Computed values

## InLiO2 (R-3m)
r2SCAN meta-GGA results
calculated band-gap energy: 3.04 eV
expt.: InLiO2 (tetragonal, I41/amd): band gap = 4.0 eV (powder, UV-vis diffuse reflectance)

## TiSi2C3 (P3m1), at 15 GPa
HSE06 hybrid DFT results
calculated E_g (direct): 2.018 eV

## B6TaW2 (R-3m), -1.5% [11-20] uniaxial strain, lateral dimensions fixed
r²SCAN+SOC results
DOS within ~0.2 eV of E_F: 0.285 states/eV per atom
total energy per atom referenced to zero strain: 3.866 meV atom⁻¹
uniaxial tensile stress (negative in compression): -9.565 GPa

## AgGe3Sr (I4mm)
r2SCAN meta-GGA results
cell volume per atom: 22.0 Å³ per atom

## AgAl (Pm)
rMS-RPBEl results
cell volume per atom: 16.5 Å³ per atom
expt.: AgAl (R-3m): volume = 17.18 Å³/atom (diffraction)

## YNiRh (P-6m2)
BEEF-vdW results
remark: without LO-TO splitting
highest-frequency Γ mode without LO–TO splitting: 286 cm-1

## CaPbS2 (R-3m)
GGA-PBEsol results
cell volume per atom: 24.2 Å³ per atom

## MgHg2ZnTe4 (P3m1), +2.25% shear strain between [11-20] and [0001]
RS-DDH results
calculated E_g (direct): 0.748 eV

## F6IrSr (R-3)
SevenNet-l3i5 (machine-learned potential) results
Hill-averaged shear modulus G_H: 10.78 GPa
isotropic Young's modulus in the Voigt–Reuss–Hill (VRH) scheme: 24.48 GPa
elastic modulus C11: 25.15 GPa
elastic modulus C12: -4.53 GPa
elastic modulus C13: 9.64 GPa
elastic modulus C33: 29.36 GPa

## As4CdGa4S (R3m)
GGA-PBEsol results
cell volume per atom: 23.0 Å³ per atom

## AlCaCo3Zn (P2/m)
PET-OMat-S (machine-learned potential) results
bulk modulus K: 93 GPa

## Al3As2GaSb2 (C2)
MACE-MPA-0 (machine-learned potential) results
Hill-averaged shear modulus G_H: 29.03 GPa
isotropic Young's modulus in the Voigt–Reuss–Hill (VRH) scheme: 74.75 GPa
maximum phonon frequency at Γ (simulation cell): 313.2 cm-1
enthalpy of mixing ΔH_mix from the I-42d end members Al2AsSb and Ga2AsSb: -1.707 meV atom⁻¹
Poisson's ratio (Hill): 0.287
calculated Vickers hardness (empirical relation): 4.384 GPa

## NbRu3Si4 (R3)
TM results
remark: doubtful: it includes the strain energy of another functional's geometry
E_form: -0.68 eV/atom

## In2Al3N5 (R3m), +1% biaxial strain in the (0001) plane
r2SCAN meta-GGA results
softest optical mode frequency at q = 0 (negative if unstable): 64.42 cm-1
ε_∞ (isotropic average): 5.425
orientationally averaged refractive index in the long-wavelength limit: 2.329

## β-MoSi2 (P6222), +3.6% shear strain between [1-100] and [0001]
r2SCAN meta-GGA results
average nearest-neighbour interatomic distance: 2.534 angstrom
minimum first-shell distance around Si: 2.525 angstrom
longest Si–neighbour distance in the first coordination sphere: 2.686 angstrom

## CrH5KRb (Pmmm)
r²SCAN+rVV10 results
remark: not the ground state
E_form: -0.25 eV/atom

## Cu2Ag5 (C2/m)
r2SCAN meta-GGA results
cell volume per atom: 15.7 Å³ per atom

## HgS4Zn3 (P-43m)
r2SCAN meta-GGA results
maximum phonon frequency at Γ (simulation cell): 318.4 cm-1

## GeNi5Sn (P4/mmm)
GGA-PBEsol results
cell volume per atom: 12.8 Å³ per atom

## zinc-blende GaN (F-43m), +3% [111] uniaxial strain
GFN1-xTB (tight binding) results
total energy per atom referenced to zero strain: 5.912 meV atom⁻¹
uniaxial tensile stress (negative in compression): 4.828 GPa

## Ge2PdRhY (I-4m2)
r2SCAN meta-GGA results
phonon-induced electrical resistivity parallel to the basal plane at 300 K: 49.65 μΩ-cm
phonon-induced electrical resistivity in the c direction at 300 K: 20.50 μΩ-cm
electron-phonon mass enhancement parameter λ: 0.378
electron mean free path at 300 K: 7.117 nm

## MgS7Zn6 (R3m)
r2SCAN meta-GGA results
D_calc: 3.804 g/cm3
average nearest-neighbour interatomic distance: 2.338 angstrom
lattice constant a: 3.835 angstrom
c-axis length: 65.90 angstrom
mean distance d_avg of the 4 nearest atoms from the S site: 2.351 angstrom

## Al3In2Y3Zn (P-62m)
GGA-PBEsol results
E_form: -0.48 eV/atom

## cinnabar HgTe, (11-20)-plane biaxial strain: -2%
PET-OMAD-S (machine-learned potential) results
softest optical mode frequency at q = 0 (negative if unstable): 18.77 cm-1